DFT results

Compound; Space group; System; Theory; Result; measured
Mn4AgC2As; P-6m2; -; r2SCAN+rVV10; "spin polarization P close to the Fermi level -13.44 %; largest local spin magnetic moment μ_spin 2.650 μ_B"; -
chalcopyrite ZnSiAs2; I-42d; -2.4% biaxial strain in the (110) plane; PET-OMat-S+D3(BJ) (machine-learned potential); "energy relative to the unstrained structure 11.97 meV per atom; avg. in-plane stress (+ = tension) -3.735 GPa"; -
B1 UAs; -; -; GGA-PBEsol; atomic volume 23.0 A^3/atom; volume 23.96 Å³/atom (diffraction)
Au2HgSiSTe3; Cm; -; TASK; theoretical VBM–CBM gap 0.62 eV; -